Calculated properties

[r2SCAN meta-GGA] monoclinic Ag2GaAlO4 [P2_1/m]: atomic volume = 11 Å3/atom
[DFT (PBEsol)] tetragonal La2PtGe2 [P4_2mc]: atomic volume = 24 Å3/atom
[r2SCAN meta-GGA] monoclinic Y2CoTi2N5 [Cm]: atomic volume = 11 Å3/atom
[r2SCAN+rVV10] monoclinic Gd3O4 [C2/m]: atomic volume = 16 Å3/atom
[r2SCAN meta-GGA] Fe3ScIr2O9 [P63/mcm]: atomic volume = 11 Å3/atom
[r2SCAN+rVV10] monoclinic LaAlSiS5 [P2_1/c]: atomic volume = 21 Å3/atom
[r2SCAN+rVV10] monoclinic Mg2WSe5 [P2]: atomic volume = 26 Å3/atom
[r2SCANh] orthorhombic SnWO4: atomic volume = 14 Å3/atom [experiment: volume 13.65 Å³/atom (diffraction)]